Simulation summary

PBE predicts that VBeC in P4/nmm has a total magnetic moment per atom of 0.0 μ_B/atom.
r2SCAN+DMFT on the frontier bands at 600 K, paramagnetic predicts that monoclinic V2O3 in C2/c (bands: r2scan, kelvin: 600) has a long-lived local moment along one axis from paramagnetic DMFT on the frontier bands of 1.9 μ_B.
r²SCAN predicts that ilmenite-type ZnTiO3 in R-3 has a total magnetic moment per atom of 0.0 μ_B/atom.
r²SCAN predicts that trigonal In2Al5P7 in P3 has an ion-clamped dielectric constant (r²SCAN) of 7.94.
r2SCAN+rVV10 predicts that Ca2MgNi3 in P63/mmc has a ρ of 4.55 g cm⁻³, an energy relative to competing phases of 92 meV per atom, a cohesive energy of 3.52 eV per atom and a DOS at the Fermi level of 0.54 per eV per atom.
r²SCAN gives monoclinic Ir3PtSi4 in Pm a total magnetic moment per atom of 0.0 μ_B/atom.
r2SCAN+U gives monoclinic CaLaV2O6 in P21 a ρ of 5.45 g cm⁻³ and an energy relative to competing phases of -6 meV per atom.
r²SCAN predicts that orthorhombic MgIrIn2 in Cmcm has a ρ of 9.13 g cm⁻³, a cohesive energy of 3.73 eV per atom and a DOS at the Fermi level of 0.30 per eV per atom.
PBE predicts that monoclinic Cs3Cu8Se6 in C2/m has a ρ of 5.82 g cm⁻³, an energy relative to competing phases of 25 meV per atom, a cohesive energy of 3.17 eV per atom and a DOS at the Fermi level of 0.34 per eV per atom.
r2SCAN+U gives Ca2V3O7 in P1 a ρ of 3.81 g cm⁻³ and an energy relative to competing phases of 157 meV per atom.
the learned potential PET-MAD, at its own relaxed structure and not DFT's gives Sb3O4I in Immm a volume after relaxation with a machine-learning potential only of 20.30 Å^3/atom, a formation energy (MLIP relaxation, no DFT) of -1.196 eV per atom and an energy above the convex hull after relaxation with a machine-learned potential alone of 46 meV per atom.
an independent-particle absorption spectrum with spin-orbit coupling (PBE, with HSE06's shift) gives orthorhombic HfSn2O6 in Pnnm (gap: HSE06, wavelength: 589, thickness: 500) a calculated blueshift of the optical absorption onset from the electronic band gap, spin–orbit effects included of 0.68 eV, a variation of the optical absorption onset with polarisation (SOC included) of 0.50 eV, an optical absorption coefficient at 589 nm including spin-orbit coupling of 0.00 per μm, a maximum theoretical photovoltaic efficiency of a 500 nm thick absorber layer including spin-orbit coupling of 0.0 %, an index of refraction at λ = 589 nm with spin–orbit interaction of 2.04 and a birefringence at 589 nm with SOC of 0.096.
r2SCAN+U predicts that trigonal Na2Mn3F12 in P312 (remark: the magnetic order is undecided) has a total magnetic moment per atom of 0.6 μ_B/atom.
HSE06 gives monoclinic CsPbAs in C2/m a calculated lowest direct bandgap of 0.95 eV.
constrained RPA (on r2SCAN's bands without spin) gives tetragonal CrVO5 in P4/n (bands: r2scan) a Hubbard parameter U of the frontier d bands in the constrained random-phase approximation of 2.4 eV, a cRPA U/W ratio of the frontier d bands of 2.29 and an energy needed to transfer an electron from one ion to another, normalized by its orbitals' broadening from hopping of 2.49.
r²SCAN predicts that alpha-Cu2V2O7 has an average volume per atom of 13 Å^3/atom. When it is measured, the volume is 12.67 Å³/atom (diffraction).
r²SCAN predicts that tetragonal NaRhAs in P4/nmm has a ρ of 5.87 g cm⁻³, an energy relative to competing phases of -19 meV per atom, a cohesive energy of 3.72 eV per atom and a DOS at the Fermi level of 0.67 per eV per atom.
r2SCAN+rVV10 gives rhombohedral LuOCl in R-3m an average volume per atom of 18 Å^3/atom.
r²SCAN predicts that rhombohedral Mg2Be2ZrN4 in R-3m has an average volume per atom of 9 Å^3/atom.
PBE predicts that rhombohedral Ce2ScB4 in R-3m has a formation enthalpy of -0.6 eV per atom.
HSE06 predicts that monoclinic BaLu2HfO6 in P21 has a calculated bandgap of 6.0 eV.
PBE predicts that cubic PrTmF6 in Fm-3m has a formation enthalpy of -4.1 eV per atom.
r²SCAN gives orthorhombic NaCuZrS3 in Pnma an average volume per atom of 20 Å^3/atom.
r²SCAN gives WZ InP a modulus of rigidity of 34 GPa and an elastic modulus of 87 GPa. In experiments on InP (F-43m), the shear modulus is 33 GPa and the Young's modulus is 89 GPa.
r2SCAN+U fit to orders predicts that monoclinic Fe2O3 in C2/m (transition: Curie) has a Weiss constant from a fit to ordered spin states of -1353 K. As measured, Fe2O3 (hematite, R-3c) has a Curie-Weiss temperature of -2000 K.
r2SCAN+rVV10 predicts that Ba3FeN3 in P63/m has a max. atomic moment of 1.55 μ_B, a magnetization of 0.00 T and an energy of the lowest non-ferromagnetic order relative to the ferromagnetic state of -55 meV per magnetic atom.
r²SCAN gives tetragonal ZrVSb in I4/mmm a total magnetic moment per atom of 0.0 μ_B/atom.
PBE predicts that B2 LiTl has an average volume per atom of 21 Å^3/atom. When LiTl (Pm-3m) is measured, the volume is 20.32 Å³/atom (diffraction).
r²SCAN predicts that CdS2O7 in P-1 has a modulus of rigidity of 11.1 GPa and an elastic modulus of 26 GPa.
r2SCANh gives beta-TeO3 a calculated bandgap of 2.9 eV. As measured, it has a band gap of 3.25 eV (VF3-type rhombohedral (phase I, beta-TeO3), powder).
r²SCAN predicts that monoclinic CuSnO3 in Cc has an average volume per atom of 11 Å^3/atom.
r²SCAN predicts that cubic TiCo2Be in Fm-3m has an average volume per atom of 11 Å^3/atom.